Simulation summary

## Br6CsSnY [P312]
HSE06 hybrid DFT results
calculated minimum direct band gap: 4.17 eV
calculated band gap in the presence of spin-orbit coupling: 3.94 eV
calculated smallest direct gap including spin–orbit coupling (SOC): 3.94 eV

## Ag6MnSe4 [I-42m]
HSE06 hybrid DFT results
calculated minimum direct band gap: 0.14 eV

## Rb2Mn(SeO4)2·6H2O [P21/c]
HSE06 hybrid DFT results
calculated minimum direct band gap: 4.23 eV

## C4H10N4O2 [P21/c]
HSE06 hybrid DFT results
calculated minimum direct band gap: 5.88 eV
calculated band gap in the presence of spin-orbit coupling: 5.76 eV

## Cu7P12S9Br7 [P63mc]
HSE06 hybrid DFT results
calculated minimum direct band gap: 2.80 eV
calculated band gap in the presence of spin-orbit coupling: 2.49 eV

## KSrCoH6 [F-43m]
HSE06 hybrid DFT results
calculated minimum direct band gap: 4.39 eV
calculated band gap in the presence of spin-orbit coupling: 4.31 eV

## Se8Ti3Zr [R-3m]
HSE06 hybrid DFT results
calculated minimum direct band gap: 0.12 eV
calculated band gap in the presence of spin-orbit coupling: 0.00 eV

## Br8MgPbSn2 [P2/m]
HSE06 hybrid DFT results
calculated minimum direct band gap: 3.20 eV
calculated band gap in the presence of spin-orbit coupling: 2.70 eV
calculated smallest direct gap including spin–orbit coupling (SOC): 2.72 eV

## CaBiCoO5 [P21/c]
HSE06 hybrid DFT results
calculated minimum direct band gap: 2.59 eV
calculated band gap in the presence of spin-orbit coupling: 2.55 eV

## fluorite O2U
HSE06 hybrid DFT results
calculated minimum direct band gap: 2.47 eV
experimental value: band gap 2.3 eV

## AgBr4Fe [P-42c]
HSE06 hybrid DFT results
calculated minimum direct band gap: 2.62 eV

## BiNbO6Sr2 [P4mm]
HSE06 hybrid DFT results
calculated minimum direct band gap: 3.39 eV
calculated band gap in the presence of spin-orbit coupling: 2.47 eV
calculated smallest direct gap including spin–orbit coupling (SOC): 2.55 eV

## FrTiSe2 [C2/c]
HSE06 hybrid DFT results
calculated minimum direct band gap: 2.04 eV
calculated band gap in the presence of spin-orbit coupling: 1.90 eV

## BiMg2O6Tl [R3]
r2SCAN meta-GGA results
calculated minimum direct band gap: 1.27 eV
calculated band gap in the presence of spin-orbit coupling: 1.21 eV

## Cr5InSe8 [C2/m]
HSE06 hybrid DFT results
calculated minimum direct band gap: 1.03 eV

## K2Ti(OH)6 [R-3]
HSE06 hybrid DFT results
calculated minimum direct band gap: 5.06 eV
calculated band gap in the presence of spin-orbit coupling: 5.06 eV

## GeSe4Sr3 [Pmm2]
HSE06 hybrid DFT results
calculated minimum direct band gap: 1.75 eV
calculated band gap in the presence of spin-orbit coupling: 1.61 eV

## C16H11MnN4O3 [P-1]
HSE06 hybrid DFT results
calculated minimum direct band gap: 3.50 eV
calculated band gap in the presence of spin-orbit coupling: 3.45 eV

## CaLaPTe [R3m]
HSE06 hybrid DFT results
calculated minimum direct band gap: 2.05 eV
calculated band gap in the presence of spin-orbit coupling: 1.15 eV
calculated smallest direct gap including spin–orbit coupling (SOC): 1.99 eV

## AuCOCl [Cmcm]
HSE06 hybrid DFT results
calculated minimum direct band gap: 3.80 eV
calculated band gap in the presence of spin-orbit coupling: 3.06 eV
calculated smallest direct gap including spin–orbit coupling (SOC): 3.61 eV

## C17H12FNO [P-1]
r2SCAN+rVV10 results
calculated minimum direct band gap: 2.87 eV

## IrNiScSn [F-43m]
HSE06 hybrid DFT results
calculated minimum direct band gap: 0.68 eV

## C12H10O2PbS2 [P21/c]
HSE06 hybrid DFT results
calculated minimum direct band gap: 2.13 eV
calculated band gap in the presence of spin-orbit coupling: 1.59 eV
calculated smallest direct gap including spin–orbit coupling (SOC): 1.85 eV

## H6KRb2Rh [Fm-3m]
r2SCAN meta-GGA results
calculated minimum direct band gap: 3.28 eV

## AsFeSe [P21]
r2SCAN meta-GGA results
calculated minimum direct band gap: 0.89 eV
experimental value: AsFeSe (P21/c): band gap 0.6 eV (Arrhenius slope of resistivity)

## As2BaCaMg [Cmc21]
HSE06 hybrid DFT results
calculated minimum direct band gap: 1.47 eV
calculated band gap in the presence of spin-orbit coupling: 1.18 eV

## HgNiO6Os [P312]
HSE06 hybrid DFT results
calculated minimum direct band gap: 1.19 eV

## Cs3La3HfS8 [R-3m]
HSE06 hybrid DFT results
calculated minimum direct band gap: 2.95 eV
calculated band gap in the presence of spin-orbit coupling: 2.90 eV
calculated smallest direct gap including spin–orbit coupling (SOC): 2.90 eV

## BaO6Ta2 [C2/m]
HSE06 hybrid DFT results
calculated minimum direct band gap: 5.73 eV
calculated band gap in the presence of spin-orbit coupling: 5.58 eV
calculated smallest direct gap including spin–orbit coupling (SOC): 5.72 eV
experimental value: BaO6Ta2 (orthorhombic): band gap 4.1 eV; BaO6Ta2 (tetragonal, P4/mbm): band gap 3.8 eV

## Br6HfNaRb [P-31c]
HSE06 hybrid DFT results
calculated minimum direct band gap: 4.73 eV
calculated band gap in the presence of spin-orbit coupling: 4.57 eV
calculated smallest direct gap including spin–orbit coupling (SOC): 4.57 eV

## BeBr3Rb [C2/m]
HSE06 hybrid DFT results
calculated minimum direct band gap: 5.99 eV
calculated band gap in the presence of spin-orbit coupling: 5.91 eV

## KRb2S4Sb [I-42m]
HSE06 hybrid DFT results
calculated minimum direct band gap: 3.51 eV
calculated band gap in the presence of spin-orbit coupling: 3.36 eV
calculated smallest direct gap including spin–orbit coupling (SOC): 3.47 eV